Computed values

We ran r²SCAN on K2PtAs2 in Cmcm, #63 and found that its volume per atom is 28.1 Å^3/atom.
When HfZrO4 in I41/a, #88 is calculated with r²SCAN, the volume per atom is 11.2 Å^3/atom.
We ran r²SCAN+rVV10 on AlB5P6O24 in P-4, #81 and found that its volume per atom is 13.5 Å^3/atom.
We ran GGA-PBEsol on B11 TiAg in P4/nmm and found that its volume per atom is 16.6 Å^3/atom. In the lab, TiAg (P4/mmm) shows a volume of 17.17 Å³/atom (diffraction).